Fe12N5 (P-31m): theory against experiment

### Volume
| source | value | notes |
|---|---|---|
| r²SCAN | 10.23 Å³/atom | calculated |
| experiment | 9.40 Å³/atom | diffraction |